DFT results

| Compound | Symmetry | Case | experiment | Theory | Remark | Result |
|---|---|---|---|---|---|---|
| c-BP | - | - | a = 4.538 Å, density = 2.97 g/cm³ (cubic) | DFT-HSE06 | - | lattice constant a 4.524 angstrom; density 2.998 g/cm^3; average nearest-neighbor distance 1.959 angstrom; shortest P nearest-neighbour distance 1.959 angstrom; maximum first-shell bond length around phosphorus 1.959 angstrom |
| Ga2PAs | P3m1 | -1% biaxial strain in the (0001) plane | - | DFT-r2SCAN | - | lattice constant a 3.877 angstrom; unit cell dimension c 6.485 angstrom; density 4.826 g/cm^3; average nearest-neighbor distance 2.377 angstrom; shortest P nearest-neighbour distance 2.366 angstrom; maximum first-shell bond length around phosphorus 2.370 angstrom |
| monoclinic sodium aluminum selenide NaAlSe<sub>2</sub> | C2/c, monoclinic | +0.8% biaxial strain in the (001) plane | - | DFT-HSE06 | - | lattice constant a 8.833 angstrom; unit cell dimension b 9.429 angstrom; unit cell dimension c 6.222 angstrom; density 3.326 g/cm^3; average nearest-neighbor distance 2.534 angstrom; shortest Al nearest-neighbour distance 2.399 angstrom |
| tetragonal YAsTe | P4/nmm, tetragonal | at 4.5 GPa | - | DFT-PBEsol | - | lattice constant a 3.956 angstrom; unit cell dimension c 8.741 angstrom; density 7.074 g/cm^3; average nearest-neighbor distance 2.923 angstrom; shortest As nearest-neighbour distance 2.797 angstrom; maximum first-shell bond length around arsenic 2.971 angstrom |
| tetragonal barium iridium germanide BaIrGe | P4/nmm, tetragonal | -1.5% biaxial strain in the (001) plane | - | DFT-PBEsol | - | lattice constant a 4.118 angstrom; unit cell dimension c 9.671 angstrom; density 8.145 g/cm^3; average nearest-neighbor distance 2.730 angstrom; shortest Ge nearest-neighbour distance 2.457 angstrom; maximum first-shell bond length around germanium 2.457 angstrom |
| monoclinic tungsten indium oxide WInO<sub>4</sub> | P2<sub>1</sub>/c, monoclinic | -3.6% uniaxial strain along [100] | - | DFT-r2SCAN | - | lattice constant a 5.508 angstrom; unit cell dimension b 4.867 angstrom; unit cell dimension c 5.646 angstrom; density 8.426 g/cm^3; average nearest-neighbor distance 1.964 angstrom; shortest O nearest-neighbour distance 1.914 angstrom |
| VMnIrNi | Pmmm | -2% uniaxial strain along [100] | - | DFT-r2SCAN | doubtful | lattice constant a 3.684 angstrom; unit cell dimension b 3.599 angstrom; unit cell dimension c 3.835 angstrom; density 11.65 g/cm^3; average nearest-neighbor distance 2.575 angstrom; shortest Ir nearest-neighbour distance 2.575 angstrom |
| tetragonal ZnSiN<sub>2</sub> | I-42d, tetragonal | - | - | DFT-HSE06 | - | lattice constant a 4.448 angstrom; unit cell dimension c 8.289 angstrom; density 4.921 g/cm^3; average nearest-neighbor distance 1.820 angstrom; shortest Si nearest-neighbour distance 1.745 angstrom; maximum first-shell bond length around silicon 1.745 angstrom |
| Zn5STe4 | R3m | - | - | DFT-HSE06 | - | lattice constant a 4.254 angstrom; unit cell dimension c 51.98 angstrom; density 5.316 g/cm^3; average nearest-neighbor distance 2.563 angstrom; shortest Zn nearest-neighbour distance 2.348 angstrom; maximum first-shell bond length around zinc 2.656 angstrom |
| orthorhombic SnSi<sub>5</sub>C<sub>6</sub> | Pmm2, orthorhombic | - | - | DFT-r2SCAN | - | lattice constant a 3.153 angstrom; unit cell dimension b 9.505 angstrom; unit cell dimension c 4.466 angstrom; density 4.110 g/cm^3; average nearest-neighbor distance 1.904 angstrom |
| wolframite-type MgMoO4 | P2/c | - | - | DFT-r2SCAN | - | lattice constant a 4.690 angstrom; unit cell dimension b 5.700 angstrom; unit cell dimension c 4.885 angstrom; density 4.686 g/cm^3; average nearest-neighbor distance 1.855 angstrom; interaxial angle β in the conventional cell 90.03 deg |
| tetragonal Mg<sub>4</sub>Na<sub>2</sub>Cs<sub>2</sub>As<sub>3</sub>P | I4mm, tetragonal | at 8 GPa | - | DFT-r2SCAN | - | lattice constant a 6.015 angstrom; unit cell dimension c 15.30 angstrom; density 3.987 g/cm^3; average nearest-neighbor distance 2.771 angstrom; shortest Na nearest-neighbour distance 3.154 angstrom; maximum first-shell bond length around sodium 3.248 angstrom |
| rhombohedral BaBiO3 | R-3 | -0.8% uniaxial strain along [0001] | unstrained BaBiO3 (R-3): a = 6.179, c = 15.039 Å (diffraction); unstrained BaBiO3 (orthorhombic): density = 7.88 g/cm³ | DFT-r2SCAN | - | lattice constant a 6.209 angstrom; unit cell dimension c 14.84 angstrom; density 7.929 g/cm^3; average nearest-neighbor distance 2.262 angstrom; shortest O nearest-neighbour distance 2.125 angstrom; maximum first-shell bond length around oxygen 2.297 angstrom |
| tetragonal WCo<sub>3</sub> intermetallic | I4/mmm, tetragonal | - | - | DFT-PBEsol | - | lattice constant a 3.565 angstrom; unit cell dimension c 7.113 angstrom; density 13.24 g/cm^3; average nearest-neighbor distance 2.518 angstrom; mean nearest-neighbour (NN) distance of tungsten for a coordination number of 12 2.519 angstrom |
| Ba2BiSbO6 | R-3 | -1% biaxial strain in the (0001) plane | unstrained Ba2BiSbO6 (R-3): a = 6.059, c = 14.781 Å (diffraction) | DFT-r2SCAN | - | lattice constant a 6.019 angstrom; unit cell dimension c 14.88 angstrom; density 7.484 g/cm^3; average nearest-neighbor distance 2.177 angstrom; lattice strain perpendicular to the (0001) planes 1.008 % |
| triclinic Rb<sub>2</sub>Sb<sub>2</sub>SSe<sub>3</sub> | P1, triclinic | - | - | DFT-r2SCAN | - | lattice constant a 6.781 angstrom; unit cell dimension b 6.928 angstrom; unit cell dimension c 7.157 angstrom; density 3.926 g/cm^3; average nearest-neighbor distance 2.750 angstrom; mean nearest-neighbour (NN) distance of selenium for a coordination number of 2 2.735 angstrom |
| trigonal ZrTi<sub>2</sub>S<sub>4</sub>Se<sub>2</sub> | P3m1, trigonal | +1% biaxial strain in the (0001) plane | - | r2SCAN+D3(BJ) | - | lattice constant a 3.579 angstrom; unit cell dimension c 17.46 angstrom; density 4.056 g/cm^3; average nearest-neighbor distance 2.504 angstrom; shortest S nearest-neighbour distance 2.432 angstrom; maximum first-shell bond length around sulfur 2.529 angstrom |
| orthorhombic Al<sub>4</sub>P<sub>2</sub>AsSb | Amm2, orthorhombic | +0.75% biaxial strain in the (001) plane | - | DFT-r2SCAN | - | lattice constant a 4.058 angstrom; unit cell dimension b 8.122 angstrom; unit cell dimension c 11.32 angstrom; density 3.262 g/cm^3; average nearest-neighbor distance 2.436 angstrom; shortest P nearest-neighbour distance 2.385 angstrom |
| Ag2ZnSiSe4 | I-4 | - | - | DFT-r2SCAN | - | lattice constant a 5.979 angstrom; unit cell dimension c 10.80 angstrom; density 5.378 g/cm^3; average nearest-neighbor distance 2.404 angstrom; mean nearest-neighbour (NN) distance of selenium for a coordination number of 4 2.517 angstrom |
| tetragonal Ga<sub>2</sub>InPAs<sub>2</sub> | I-4m2, tetragonal | - | - | DFT-HSE06 | - | lattice constant a 4.054 angstrom; unit cell dimension c 17.36 angstrom; density 5.065 g/cm^3; average nearest-neighbor distance 2.462 angstrom; mean nearest-neighbour (NN) distance of indium for a coordination number of 4 2.601 angstrom |
| Fr2MnI2Cl4 | I4/mmm | +1% biaxial strain in the (001) plane | - | DFT-r2SCAN | - | lattice constant a 8.209 angstrom; unit cell dimension c 9.221 angstrom; density 4.792 g/cm^3; average nearest-neighbor distance 2.763 angstrom; shortest Mn nearest-neighbour distance 2.266 angstrom; maximum first-shell bond length around manganese 2.266 angstrom |
| trigonal hafnium tin selenide HfSn<sub>2</sub>Se<sub>6</sub> | P-3m1, trigonal | - | - | r2SCAN+D3(BJ) | - | lattice constant a 3.799 angstrom; unit cell dimension c 18.70 angstrom; density 6.321 g/cm^3; average nearest-neighbor distance 2.695 angstrom |
| orthorhombic hafnium nickel silicide HfNiSi<sub>2</sub> | Pmn2<sub>1</sub>, orthorhombic | - | - | DFT-r2SCAN | - | lattice constant a 3.829 angstrom; unit cell dimension b 5.665 angstrom; unit cell dimension c 5.130 angstrom; density 8.754 g/cm^3; average nearest-neighbor distance 2.442 angstrom |
| orthorhombic rubidium lithium iodide Rb<sub>3</sub>Li<sub>2</sub>I<sub>5</sub> | Immm, orthorhombic | - | - | DFT-HSE06 | - | lattice constant a 4.588 angstrom; unit cell dimension b 6.263 angstrom; unit cell dimension c 27.30 angstrom; density 3.830 g/cm^3; average nearest-neighbor distance 3.198 angstrom; mean nearest-neighbour (NN) distance of lithium for a coordination number of 5 2.934 angstrom |